DFT results

| crystal | space group | system | experimental value | functional | remark | result |
|---|---|---|---|---|---|---|
| CsPbBr2Cl | P4/mmm | +1% biaxial strain in the (110) plane | - | DFT-LDA | - | strain energy 0.881 meV per atom; mean in-plane stress (negative in compression) 0.376 GPa |
| mercury zinc sulfide HgZn3S4 | P3m1 | applied [1-100]–[11-20] shear of +2.25% | - | DFT (PBEsol) | - | orientationally averaged effective hole mass (harmonic average) 0.483 m0; strain energy 0.853 meV per atom; shearing stress (τ) 0.588 GPa |
| GeSi3O8 | C2 | (001) plane strained biaxially by -1.2% | - | DFT (r2SCAN) | - | lattice constant a 6.983 Å; lattice parameter b 6.978 Å; unit-cell parameter c 6.922 Å; ρ_calc 2.805 g/cc; mean nearest-neighbour distance 1.626 Å; minimum distance from O to its nearest neighbors 1.611 Å |
| BST 50/50 | Cm | (010) plane strained biaxially by +0.8% | - | DFT (PBEsol) | - | conduction-band effective mass 0.86 m0 |
| In3Ga3N4As2 | Cm | - | - | PET-OMat-S (machine-learned potential) | - | average volume per atom 17.5 Å³ per atom |
| NiFe | Pmm2 | - | NiFe (alloy, Fm-3m): ordered moment = 2.6 μB (for Fe, neutron diffuse scattering) | DFT (r2SCAN) | - | average DOS within approximately ±0.2 eV of the Fermi level 0.657 states/eV per atom; spin polarization near the Fermi level -58.63 %; maximum local spin moment 2.946 μ_B |
| CuAu-ordered Ga2SbAs | P-4m2 | - | - | revTPSS | - | average volume per atom 25.8 Å³ per atom |
| platinum nickel silicide PtNi3Si4 | Pm | (001) plane strained biaxially by -0.5% | - | DFT (PBE) | - | average DOS within approximately ±0.2 eV of the Fermi level 0.316 states/eV per atom; strain energy 0.574 meV per atom; mean in-plane stress (negative in compression) -1.403 GPa |
| In2GeSiO7 | Cm | - | - | DFT (PBE) | - | ΔEf -1.82 eV atom⁻¹ |
| strontium selenogallate | Cccm | (010) plane strained biaxially by -1.2% | - | HSE06@PBE | - | calculated Eg 2.75 eV |
| ZrSeTe | P-6m2 | -1% axial strain in the [11-20] direction | - | PBE+D3(BJ) | - | strain energy 0.343 meV per atom; tension-positive uniaxial stress -0.250 GPa |
| scandium aluminum nitride ScAlN2 | Pna2_1 | - | - | DFT (PBE) | - | ΔEf -1.50 eV atom⁻¹ |
| Pt3Pd3GeSi2 | P-62m | +3.6% biaxial strain in the (0001) plane, other dimensions held | - | LAK | - | average DOS within approximately ±0.2 eV of the Fermi level 0.191 states/eV per atom |
| Zr5SiN8 | F-43m | - | - | DFT (PBEsol) | - | conduction-band effective mass 0.25 m0 |
| boron nitride | P-6m2 | - | optical gap = 6.04 eV (deep-UV cryogenic micro-photoluminescence of the exciton) | GW (G0W0 from PBE) | - | calculated Eg 5.99 eV |
| tin germanide SnGe | F-43m | - | - | revTPSS | - | average volume per atom 28.9 Å³ per atom |
| sodium yttrium tetrafluoride | R-3m | +0.5% axial strain in the [0001] direction | - | PET-MAD-S 1.6 (machine-learned potential) | without LO-TO splitting | maximum zone-center phonon frequency (no LO-TO splitting) 454 cm⁻¹ |
| cobalt sulphate | Pnma | - | ordered moment = 3.84 μB (β, for Co, 4.2 K, neutron diffraction) | DFT (r2SCAN) | - | maximum local spin moment 2.730 μ_B |
| EuGa4 | I4/mmm | +4.5% biaxial strain in the (001) plane, other dimensions held | - | PET-OMat-S (machine-learned potential) | - | strain energy 27.78 meV per atom; mean in-plane stress (negative in compression) 4.268 GPa |
| InAl4As4Sb | Imm2 | +2.4% uniaxial strain along [100], other dimensions held | - | DFT-LDA | - | mean nearest-neighbour distance 2.508 Å; minimum distance from Al to its nearest neighbors 2.469 Å; largest Al–ligand distance in the first coordination shell 2.636 Å |
| alpha-quartz germanium oxide | P3_221 | - | band gap = 6.6 eV (hexagonal, quartz type) | PBE0 | - | calculated lowest direct bandgap 6.165 eV |
| tantalum tungsten molybdenum carbide TaW2Mo3C6 | P3m1 | - | - | MACE-MPA-0 (machine-learned potential) | without LO-TO splitting | maximum zone-center phonon frequency (no LO-TO splitting) 618 cm⁻¹ |
| InVN2Cl2 | Cm | (100) plane strained biaxially by -2% | - | PBE+D3(BJ) | - | average volume per atom 18.3 Å³ per atom |
| AlBN2 | P-3m1 | - | - | DFT-LDA | - | average volume per atom 11.8 Å³ per atom |